Simulation summary

[PBE] WO₃ (Pm3̄m, no. 221), [111] axis strained by +2.4%, remaining dimensions unchanged: lowest optical phonon at the zone centre (negative if imaginary) = -339.2 cm⁻¹
[PBE] Co2FeIn (P4/mmm), on the lattice of Co2FeAl: net moment = 1.26 μB per atom
[PBEsol] AsSbSeTe₂, freestanding sheet (remark: without LO-TO splitting): top optical phonon = 209 cm⁻¹
[SevenNet-0+D3(BJ) (machine-learned potential)] Sc₄ZnMgO₈ (F4̄3m, no. 216): bulk modulus = 146 GPa
[PET-OMAD-S (machine-learned potential)] Pb3Sn (C2/m) (remark: doubtful; without LO-TO splitting): top optical phonon = 85 cm⁻¹
[r2SCAN] Mn₂SeSO₈ (Amm2, no. 38), (001) biaxial strain, ε = +2%: longest distance from Se to its first shell of neighbours = 1.675 Å, strain normal to the (001) plane = -1.710 %
[LDA] AuCu3-type Ga₃Lu: energy of formation = -0.56 eV per atom [observed: formation enthalpy -209 kJ/mol (high-temperature direct synthesis calorimetry)]
[PET-OMAD-S+D3(BJ) (machine-learned potential)] AlIn₂AsSb₂ (Imm2, no. 44), +3.6% biaxial (100) strain at constant perpendicular cell length: energy relative to the unstrained cell = 27.06 meV/atom, mean in-plane stress, positive in tension = 3.793 GPa
[PBEsol] LaYAl2O6 (R32) (remark: doubtful): hole mass (harmonic mean over directions) = 0.979 m_e
[PBEsol] IrTiO₄ (Cmmm, no. 65): energy of formation = -1.95 eV per atom
[r2SCAN] WS2, sheet, -0.5% uniaxial strain along a shortest lattice vector: lowest optical phonon at the zone centre (negative if imaginary) = 293.8 cm⁻¹
[PBE+SOC] GeSi₅ (Imm2, no. 44), at 2 gigapascals: calculated band gap = 0.48 eV
[LDA (VWN)] PtCoFe₂ (R3m, no. 160): density of states within about 0.2 eV of the Fermi level = 1.037 states/eV per atom, mean Fermi velocity = 2.710 10⁵ m/s, spin polarisation near the Fermi level = -60.12 %, largest spin moment on one atom = 2.762 μB
[LDA] cubic AlP: volume = 20.2 Å³ per atom
[r2SCAN] PtSnS₄ (C2/m, no. 12), (100) biaxial strain, ε = -2%: calculated smallest direct gap = 1.509 eV
[PBE] beta-PbF₂, (111) biaxial strain, ε = +3%: calculated smallest direct gap = 4.555 eV [observed: unstrained PbF2 (cubic, Fm-3m): band gap 5.0 eV]
[WC] hexagonal CdS, ε_[112̄0] = -1.6%, uniaxial: energy relative to the unstrained cell = 0.948 meV/atom, uniaxial stress, positive in tension = -0.761 GPa
[LDA] AlInCu₂O₄ (P3̄m1, no. 164): lowest optical phonon at the zone centre (negative if imaginary) = 53.36 cm⁻¹
[GFN1-xTB (tight binding)] WSe₃ (P4/ncc, no. 130) (remark: doubtful: it relaxed to a cell whose proportions differ from the given one's by over 8%; without LO-TO splitting): top optical phonon = 386 cm⁻¹
[LDA] SnWSe₄ (P6̄m2, no. 187), (0001) biaxial strain, ε = +2.4%: volume = 22.1 Å³ per atom
[PBE] K6ZnTe4 (P63mc), on the lattice of K6CdTe4: calculated smallest direct gap = 1.545 eV
[LDA] Ti₂HfPb₃O₉ (Cmmm, no. 65): energy of formation = -2.74 eV per atom
[WC] GaBNP (P3m1, no. 156), at 15 gigapascals: lowest optical phonon at the zone centre (negative if imaginary) = 144.4 cm⁻¹
[PBEsol] Hf₂TaC₂Si (P3m1, no. 156): calculated band gap = 0.00 eV